Computed values

Within PET-OMAD-S+D3(BJ) (machine-learned potential), SnHfS2Se2 [Pm] (under biaxial strain of +2.4% in the (100) plane) is found to have a volume per atom of 22.7 Å3/atom. Within r²SCAN, GaIn2P2As [Imm2] is found to have a volume per atom of 24.7 Å3/atom. Within PBE+U, BaCa2V6O15 [P1] is found to have a volume per atom of 12.4 Å3/atom. Sn2Cu5Ag [Pm] (under biaxial strain of -2% in the (010) plane) was studied in PBEsol, where its volume per atom equals 14.4 Å3/atom. In5NP3As [Cc] (Cc-type order, 47% pairs of dissimilar atoms) was studied in PBE, where its volume per atom equals 24.6 Å3/atom. Within PBE, MoCrSe6 [Fm-3m] is found to have a volume per atom of 29.0 Å3/atom. Within PET-OMat-S (machine-learned potential), RuNbTiHfN4 [P2/m] is found to have a volume per atom of 10.6 Å3/atom. Measurements on VBO3 (R-3c) find a volume of 8.64 Å³/atom (diffraction). Within PBE, calcite-type vanadium(III) borate (ferromagnetically ordered) is found to have a volume per atom of 9.1 Å3/atom. Within PET-OMat-S (machine-learned potential), PdTeSe [C2/m] (+0.75% uniaxial deformation along [010]) is found to have a volume per atom of 23.0 Å3/atom. Li3Ag3Sn2 [Pmm2] (-3% biaxial strain in the (001) plane) was studied in SevenNet-0 (machine-learned potential), where its volume per atom equals 18.2 Å3/atom. Mg6As2BiSb [Fmm2] was studied in SevenNet-l3i5 (machine-learned potential), where its volume per atom equals 27.5 Å3/atom. Within PBEsol+U, TiZrCaBaO6 [F-43m] is found to have a volume per atom of 13.2 Å3/atom. PdPtSe2S2 [P21] (+1.5% uniaxial deformation along [100]) was studied in rev-vdW-DF2, where its volume per atom equals 21.0 Å3/atom. In experiments on Al (Fm-3m), the volume is 16.41 Å³/atom (diffraction). Within PBEsol+D3(BJ), bcc aluminium is found to have a volume per atom of 15.9 Å3/atom. Fe3Co2Ni [Cmmm] was studied in PBE, where its volume per atom equals 11.5 Å3/atom. Zr2SrBaO6 [P4/mmm] (under biaxial strain of +1% in the (001) plane) was studied in PBEsol, where its volume per atom equals 14.6 Å3/atom.